{"compound": "δ-V2O5", "space_group": "C2/c", "method": "GGA-PBE", "calculated electronic band gap [eV]": 1.30, "experiment": "V2O5 (Pmmn): band gap 2.06 eV (powder, diffuse reflectance)"}
{"compound": "BaSrTi2O6", "space_group": "Pmm2", "system": "+0.8% uniaxial strain along [001]", "method": "GGA-PBEsol", "calculated electronic band gap [eV]": 2.05, "experiment": "BaSrTi2O6 (alloy, Pm-3m): band gap 3.46 eV (film, optical absorption edge)"}
{"compound": "cubic Sn3As4", "space_group": "I-43d, No. 220", "system": "at 20 GPa", "method": "GGA-PBE", "calculated electronic band gap [eV]": 0.00}
{"compound": "TaNbSe2S2I4", "system": "sheet, +3% uniaxial strain in its plane, at right angles to a shortest lattice vector", "method": "GGA-PBE", "calculated electronic band gap [eV]": 1.43}
{"compound": "monoclinic Ge2Si", "space_group": "C2/m, No. 12", "method": "LDA", "calculated electronic band gap [eV]": 0.49}
{"compound": "tetragonal HfWO5", "space_group": "I4mm, No. 107", "method": "PBE0@PBE", "calculated electronic band gap [eV]": 3.95}
{"compound": "tetragonal Cs2CuScBr6", "space_group": "P4/mmm, No. 123", "method": "WC", "calculated electronic band gap [eV]": 0.00}
{"compound": "tetragonal BaO2", "system": "-1.6% biaxial strain in the (100) plane", "method": "r²SCAN", "calculated electronic band gap [eV]": 2.59}
{"compound": "MnAuAl4", "space_group": "I422", "system": "+1.5% uniaxial strain along [001]", "method": "r²SCAN", "calculated electronic band gap [eV]": 0.00}
{"compound": "trigonal Ga5AlN6", "space_group": "P3m1, No. 156", "system": "+2.4% biaxial strain in the (0001) plane", "method": "HSE06@PBE", "calculated electronic band gap [eV]": 3.16}
{"compound": "wurtzite SiC", "system": "+1.6% biaxial strain in the (10-10) plane", "method": "PBE+D3", "calculated electronic band gap [eV]": 2.18, "experiment": "unstrained SiC (2H, P63mc): band gap 3.2 eV"}
{"compound": "tetragonal Al4Te", "space_group": "P4_2/nmc, No. 137", "method": "r²SCAN", "calculated electronic band gap [eV]": 0.00}
{"compound": "monoclinic TiSn2Se6", "space_group": "C2/m, No. 12", "method": "r2SCAN+rVV10", "remark": "doubtful: the gap is so narrow that the bands may be crossed or inverted", "calculated electronic band gap [eV]": 0.12}
{"compound": "rhombohedral Co3GeSnS2", "space_group": "R-3m, No. 166", "system": "-1.5% biaxial strain in the (0001) plane", "method": "LDA", "calculated electronic band gap [eV]": 0.00}
{"compound": "orthorhombic Hf3ZrS8", "space_group": "Pmm2, No. 25", "method": "HSE06@PBE", "calculated electronic band gap [eV]": 1.67}
{"compound": "hexagonal Ta4WN5", "space_group": "P-6m2, No. 187", "method": "rSCAN", "calculated electronic band gap [eV]": 0.00}